Computed values

We ran r2SCAN on BaZnOTe (P63mc) and found that its lowest optical phonon at the zone centre (negative if imaginary) is 39.12 cm⁻¹, its mean electronic relative permittivity is 5.498, its long-wavelength refractive index (mean over directions) is 2.345 and its birefringence (extraordinary less ordinary index) is -0.312.

When BaSnSeTe (Pmm2, #25) is calculated with PBEsol (remark: without LO-TO splitting), the top optical phonon is 144 cm⁻¹.

We ran PBEsol on AlZr6Sn (P-6m2) (on the lattice of MgZr6Sn) and found that its resistivity from phonons at 300 K (in the basal plane) is 132.3 μΩ cm, its resistivity from phonons at 300 K (along c) is 45.06 μΩ cm, its electron-phonon coupling constant λ is 0.466 and its electrons' mean free path at 300 K is 3.367 nm.

We ran HSE06 on CsNa2BiBr6 (R3, #146) and found that its computed smallest direct gap is 4.520 eV.

We ran PBEsol on In3GaAlSb5 (R3m, #160) ([0001]–[1-100] shear strain: +4.5%) and found that its energy relative to the unstrained cell is 4.074 meV/atom and its shear stress is 0.892 GPa.

We ran PBEsol on PtAlSn (F-43m, #216) and found that its density of states within about 0.2 eV of the Fermi level is 0.353 states/eV per atom, its mean Fermi velocity is 9.506 10⁵ m/s, its shear modulus (Hill average) is 35.97 GPa, its Young's modulus (Hill average) is 98.55 GPa, its elastic constant C11 is 169.2 GPa and its elastic constant C12 is 104.6 GPa.

When Sr3Sc2Cu2O5Se2 (I4/mmm, #139) is calculated with MACE-MPA-0+D3(BJ) (machine-learned potential), the elastic constant C11 is 173.0 GPa, the elastic constant C12 is 99.22 GPa, the elastic constant C13 is 63.49 GPa, the elastic constant C33 is 128.3 GPa and the elastic constant C44 is -7.70 GPa.

When LaLiOSe (P4/nmm, #129) is calculated with r2SCAN, the volume is 19.0 Å³ per atom.

We ran LDA on α-germanium selenide (Pnma, #62) (+1% uniaxial deformation along [010], cell otherwise fixed) (remark: without LO-TO splitting) and found that its top optical phonon is 218 cm⁻¹. In the lab, unstrained GeSe (gamma, hexagonal layered, P63mc) shows a highest zone-centre phonon of 269 cm⁻¹ (Raman spectroscopy).

We ran PBEsol on chalcopyrite-type CuPN2 (+2.25% uniaxial deformation along [110], cell otherwise fixed) and found that its energy relative to the unstrained cell is 5.010 meV/atom and its uniaxial stress, positive in tension is 7.634 GPa.

When AuInAg2 (P4/mmm, #123) is calculated with PET-OMat-S (machine-learned potential), the bulk modulus is 70 GPa.

We ran Hartree-Fock+SOC on BaCa2O3 (Immm, #71) and found that its bulk modulus is 93 GPa.

We ran PET-OMAD-S (machine-learned potential) on Ag4I3Cl (Pm-3m, #221) and found that its elastic Debye temperature is 148.2 K.

When LuAlBr5Cl (P1) is calculated with LDA, the computed band gap is 3.43 eV.

When B5AlP4As2 (P3m1, #156) is calculated with GFN1-xTB (tight binding), the lowest optical phonon at the zone centre (negative if imaginary) is 59.47 cm⁻¹.

When Mg2YPt2 (I4/mmm, #139) is calculated with HISS, the volume is 19.9 Å³ per atom.

We ran PET-OMAD-S (machine-learned potential) on Ba4TeO3 (Pm-3m, #221) and found that its bulk modulus is 47 GPa.

We ran BEEF-vdW on Ge2Sn3S4Se6 (P3m1, #156) and found that its volume is 26.4 Å³ per atom.

When calcium metatantalate (P-31m, #162) is calculated with PBEsol, the elastic constant C13 is 59.19 GPa, the elastic constant C33 is 106.4 GPa, the elastic constant C44 is 42.88 GPa, the Poisson's ratio (Hill average) is 0.296, the longitudinal speed of sound in a polycrystal is 5.116 km/s and the transverse speed of sound in a polycrystal is 2.753 km/s.

We ran r2SCAN on SrLiCu2 (R-3m) and found that its mean Fermi velocity is 6.218 10⁵ m/s, its Drude plasma energy (mean over directions) is 4.606 eV, its Drude plasma energy (in the basal plane) is 5.061 eV, its Drude plasma energy (along c) is 3.525 eV, its resistivity times mean free path, ρλ (mean over directions) is 17.49 10⁻¹⁶ Ω m² and its resistivity times mean free path, ρλ (in the basal plane) is 15.06 10⁻¹⁶ Ω m².

When Lu3RhNi2 (P4/mmm, #123) is calculated with r2SCAN (remark: without LO-TO splitting), the top optical phonon is 156 cm⁻¹.

We ran PBEsol on Y3InO6 (R3, #146) and found that its static permittivity is 15.3.

We ran rev-vdW-DF2 on γ-GaSe (R3m) and found that its computed band gap is 0.64 eV. Experimentally, it has a band gap of 2.01 eV (295 K, photoluminescence peak).

We ran MS2 on TaZrVN3 (P3, #143) and found that its computed band gap is 0.00 eV.

When BaCuGe3 (I4mm, #107) is calculated with MACE-MPA-0 (machine-learned potential), the elastic constant C44 is 27.35 GPa, the Poisson's ratio (Hill average) is 0.314, the longitudinal speed of sound in a polycrystal is 3.717 km/s, the transverse speed of sound in a polycrystal is 1.935 km/s and the elastic Debye temperature is 229.9 K.

We ran r2SCAN on Mo2Ru3Ni (P-6m2, #187) ([11-20]–[1-100] shear strain: +2.25%) and found that its density of states within about 0.2 eV of the Fermi level is 0.976 states/eV per atom, its spin polarisation near the Fermi level is -15.08 % and its largest spin moment on one atom is 0.629 μB.

We ran r2SCAN on Cd2MnO3 (P6_3mc, #186) (remark: not the ground state) and found that its energy of formation is -1.39 eV per atom.

We ran HSEsol on Lu4SnC2Sb (P-6m2, #187) and found that its density of states within about 0.2 eV of the Fermi level is 0.226 states/eV per atom.

When Ca3SbIBr2 (P4/mmm, #123) is calculated with B1WC, the computed band gap is 2.20 eV.

We ran SevenNet-0 (machine-learned potential) on Hg3Be2Se5 (R3m, #160) and found that its energy of formation is -0.32 eV per atom.

When cobalt disilicide (I4/mcm, #140) (external pressure of 6 GPa) is calculated with GFN1-xTB (tight binding), the volume is 12.6 Å³ per atom. In the lab, CoSi2 (Fm-3m) at ambient pressure shows a volume of 12.87 Å³/atom (diffraction).

When SrO3 (Aea2) is calculated with r2SCAN, the lowest optical phonon at the zone centre (negative if imaginary) is 63.07 cm⁻¹, the mean electronic relative permittivity is 2.857 and the long-wavelength refractive index (mean over directions) is 1.690.